First-principles data

LiZrPtIn [F-43m], +1% biaxial strain in the (001) plane
functional: HSE06
calculated Eg (direct): 2.037 eV

HgCd3Se2Te2 [Cmm2]
functional: PBEsol
lowest zone-centre optic mode frequency (negative when imaginary): 21.14 cm⁻¹
Tr(κL)/3 at 300 K: 1.607 W/(m·K)
isotropic average of the lattice thermal conductivity tensor at 300 K in the absence of isotopic disorder: 1.616 W/(m·K)

PbSiCSn [R3m]
functional: HSE06
calculated E_gap: 0.00 eV

Zr₂CO [R-3m], -1% uniaxial strain along [0001]
functional: r2SCAN
electrical resistivity at 300 K: 16.7 micro-ohm cm

MnCr₂Se₄ [P-1], -3% biaxial strain in the (001) plane, other dimensions held
functional: PBEsol
average nearest-neighbour interatomic distance: 2.453 angstrom
shortest Mn–X distance (X in the first shell): 2.493 angstrom
longest Mn–X distance (X = first-shell neighbor): 2.573 angstrom

La₂MnSn [R3m]
functional: HSE06
remark: not the ground state
lowest zone-centre optic mode frequency (negative when imaginary): 81.12 cm⁻¹

Ag₂ZnGeTe₄ [I-4]
functional: HSE06
remark: doubtful: it includes the strain energy of another functional's geometry
ΔHf: -0.28 eV per atom

PdRuF₆ [R-3], -1% biaxial strain in the (0001) plane
functional: r2SCAN
maximum site-projected spin moment: 1.397 μB
E_strain: 0.359 meV per atom
average in-plane stress (tensile positive): -0.492 GPa

VFe₂Ni [R-3m]
functional: PBEsol
remark: without LO-TO splitting
highest Γ-point phonon frequency: 320 cm⁻¹

rhombohedral As, -3% uniaxial strain along [11-20]
functional: rVV10
volume: 24.0 Å³/atom
experimental value: unstrained As (R-3m): volume = 21.53 Å³/atom (diffraction)

ilmenite CdSnO₃, +1.5% uniaxial strain along [11-20], other dimensions held
functional: r2SCAN
E_strain: 2.467 meV per atom
uniaxial stress (tension positive): 4.015 GPa

Ag7Sn [Fm-3m], +0.5% biaxial strain in the (111) plane
functional: r2SCAN
lowest zone-centre optic mode frequency (negative when imaginary): 61.63 cm⁻¹

Sr₄Te₃ [R-3m], at 1 GPa
functional: PBEsol
remark: without LO-TO splitting
highest Γ-point phonon frequency: 155 cm⁻¹

Mg₂STe [R3m]
functional: M06-SX
calculated Eg (direct): 2.430 eV

ScGaAlN3 [P3m1]
functional: PBEsol
me*: 0.46 m₀

CdMg₃S₃Se [R3m]
functional: HSE06
calculated E_gap: 3.26 eV

Zr₂Ta₂SiGe [Imma]
functional: HISS
calculated E_gap: 0.00 eV

BeGePAs [I2₁2₁2₁], on the lattice of BeSnPAs
functional: MGGAC
calculated E_gap: 1.64 eV

Mg₂La₂Pd [I4/mmm]
functional: BEEF-vdW
volume: 27.7 Å³/atom

In₅AlSb₆ [P-4m2]
functional: r2SCAN
ΔHf: -0.24 eV per atom

PdPt₃S₄ [Fmmm]
functional: HSE06
remark: doubtful: it includes the strain energy of another functional's geometry
formation energy referenced to the P42/mmc phases of PtS and PdS: -0.071 meV per atom

SrCa₂Cd₃Se₆ [C2]
functional: PBEsol
harmonic average of the effective mass of holes over crystal directions: 0.497 m₀
Voigt–Reuss–Hill shear modulus: 27.29 GPa
aggregate Young's modulus Y (VRH): 70.61 GPa
Γ-point frequency of the computational cell's topmost phonon branch: 210.2 cm⁻¹
isotropic Poisson ratio (VRH): 0.294
longitudinal wave velocity of the polycrystalline aggregate: 4.119 km s⁻¹

Ga₂NSb [Pmc2₁], at 6 GPa
functional: r2SCAN+D3(BJ)-ATM
electronic density of states near the Fermi level (within about 0.2 eV): 0.163 states/eV per atom

SrAg2SiS3Se [P1]
functional: r2SCAN
volume: 22.8 Å³/atom

ZrCuSiAs-type LaZnAsO [P4/nmm]
functional: HSE06
cell length a: 4.095 angstrom
c: 9.131 angstrom
ρ_calc: 6.404 g/cc
average nearest-neighbour interatomic distance: 2.472 angstrom
experimental value: a = 4.095, c = 9.068 Å (powder)

ScGa₂AlN₄ [P-42m]
functional: PBEsol
Debye temperature from elastic wave velocities: 581.3 K

CaPtAl₃ [I4mm]
functional: PET-OMAD-S (machine-learned potential)
ΔHf: -0.67 eV per atom

Ta4Nb3 [P6/mmm], -3.6% biaxial strain in the (0001) plane, other dimensions held
functional: HSE06
electronic density of states near the Fermi level (within about 0.2 eV): 0.657 states/eV per atom
E_strain: 67.07 meV per atom
average in-plane stress (tensile positive): -17.91 GPa

MoPt₃ [Pmmn]
functional: OFR2
volume: 15.0 Å³/atom

LiAgAsCl₆ [C2]
functional: HSE06
volume: 28.0 Å³/atom

CaMgTe₂ [R-3m]
functional: PET-OMAD-S (machine-learned potential)
volume: 28.3 Å³/atom

Rb5CuSbAs [R3m], on the lattice of Cs5CuSbAs
functional: HSE06
calculated Eg (direct): 0.898 eV